Calculated properties

## monoclinic K₂NaSnF₈ (space group P2/m, monoclinic)
HSE results
calculated band gap: 4.39 eV

## RbAl(SeO4)2 (space group P-3m1)
r2SCAN+SOC results
valence-band spin splitting: 0.00 meV
k-linear spin-splitting coefficient of the valence band: 0.00 eV Å
spin splitting of the conduction band: 0.00 meV
conduction-band spin-splitting constant α: 0.00 eV Å

## Ac(OH)2Br (space group P21/m)
r2SCAN shifted to the HSE06 gap results
principal refractive index at 589 nm (axis close to the bc-plane normal): 1.85
b-axis refractive index at 589 nm: 1.87
refractive index (589 nm, 7° from c): 1.88

## hexagonal La₃N₂Cl (space group P6₃/mmc, hexagonal)
r²SCAN results
volume per atom: 21.1 Å^3/atom

## Na3CaMgCr3Si8O24 (space group P2)
r2SCAN+U results
absolute difference between majority- and minority-spin VBM energies: 1.01 eV
opposite-spin conduction band edge above the CBM: 0.84 eV

## monoclinic FeNi₃Cu (space group P2₁/m, monoclinic)
r²SCAN results
shortest Fe–Ni bond length: 2.45 Å
Ni–Ni nearest-neighbor distance: 2.47 Å
shortest Ni–Cu bond length: 2.48 Å

## rhombohedral Ti₂AgC (space group R3̄m, rhombohedral)
r²SCAN results
bulk elastic modulus: 132 GPa

## cubic HfGe (space group Fm3̄m, cubic)
r²SCAN results
modulus of rigidity: 58.5 GPa
E: 151 GPa
Poisson's ratio: 0.29
crystallographic density D_x: 10.5 g/cm^3
bulk modulus under hydrostatic loading: 122 GPa
universal elastic anisotropy index: 2.0

## tetragonal LaAuO (space group P4/nmm, tetragonal)
r2SCAN+SOC results
valence-band spin splitting: 0.00 meV
k-linear spin-splitting coefficient of the valence band: 0.00 eV Å
spin splitting of the conduction band: 0.00 meV
conduction-band spin-splitting constant α: 0.00 eV Å

## Na2TcF6 (space group P-3m1)
r²SCAN results
highest spin moment in any atom-centred sphere: 1.71 μ_B

## monoclinic Ca₂FeVO₆ (space group P2₁/c, monoclinic)
r2SCAN+U results
shortest V–O bond length: 1.87 Å
shortest Fe–O bond length: 2.00 Å
shortest Ca–O bond length: 2.33 Å

## rhombohedral Ba₂Ni₅Zn₁₂ (space group R3̄m, rhombohedral)
r²SCAN results
hyperbolic spectral bandwidth Δ(ħω): 0.00 eV
interband ε_2 averaged over 800–2500 nm: 41

## tetragonal Ca₂Au₇Ga (space group P4̄m2, tetragonal)
r²SCAN results
volume per atom: 21.0 Å^3/atom

## Zr5Bi3 (space group P63/mcm)
r²SCAN results
volume per atom: 23.9 Å^3/atom

## Ca5Ni17Ge8 (space group Amm2)
r²SCAN results
maximum ρλ over the transport axes: 52.9 ×10⁻¹⁶ Ω m²

## tetragonal Pd₅Pt₄Ag (space group P4/mmm, tetragonal)
r²SCAN results
free-carrier plasma frequency: 5.80 eV
root-mean-square Fermi velocity: 3.85 ×10⁵ m/s
ρ_0λ product: 7.23 ×10⁻¹⁶ Ω m²
lowest plasma frequency ω_p: 4.56 eV
maximum plasma energy ħω_p: 6.32 eV
figure of merit ρλ along the optimal transport axis: 5.81 ×10⁻¹⁶ Ω m²

## seligmannite (PbCuAsS₃)
HSE results
calculated smallest direct gap: 1.72 eV
calculated E_g (with SOC): 1.25 eV
calculated minimum vertical band gap in the presence of SOC: 1.28 eV
experiment: band gap = 1.33 eV (295 K)

## EuMgNiH4 (space group P213)
r²SCAN results
volume per atom: 11.1 Å^3/atom
experiment: volume = 11.47 Å³/atom (diffraction)

## Hg2CuTi-type Mn₂NiAl
r²SCAN results
free-carrier plasma frequency: 3.94 eV
root-mean-square Fermi velocity: 3.98 ×10⁵ m/s
ρ_0λ product: 13.2 ×10⁻¹⁶ Ω m²
current spin polarization: -58 %

## orthorhombic CaMnN₂ (space group Pnma, orthorhombic)
r²SCAN results
average volume of calcium atoms by Bader partitioning: 12.1 Å^3
average volume of manganese atoms by Bader partitioning: 9.4 Å^3
average volume of nitrogen atoms by Bader partitioning: 14.7 Å^3

## triclinic C₁₀H₁₆Ag₂I₄N₄ (space group P1̄, triclinic)
r2SCAN+rVV10 results
shortest C–H bond length: 1.08 Å
shortest C–N bond length: 1.33 Å
shortest H–I bond length: 2.73 Å
shortest Ag–I bond length: 2.86 Å

## monoclinic cesium dihydrogen phosphite (CsH₂PO₃) (space group P2₁/c, monoclinic)
r²SCAN results
electron density-of-states effective mass: 6.0 m_e
N_C (300 K): 3.7e+20 per cm³
splitting between the lowest and second-lowest conduction bands: 0.00 eV
hole mass: 42 m_e
density of states effective mass of holes: 23 m_e
N_v at 300 K: 2.9e+21 per cm³

## orthorhombic BaEr₂Se₄ (space group Pnma, orthorhombic)
r2SCAN+rVV10 results
effective mass of electrons: 0.46 m_e

## orthorhombic SrAgIn (space group Pnma, orthorhombic)
r²SCAN results
Fermi-level DOS projected onto Sr 4d orbitals (per eV per Sr atom): 0.36
Fermi-level DOS projected onto Ag 4d orbitals (per eV per Ag atom): 0.038
Fermi-level DOS projected onto In 5s orbitals (per eV per In atom): 0.040
Fermi-level DOS projected onto In 5p orbitals (per eV per In atom): 0.59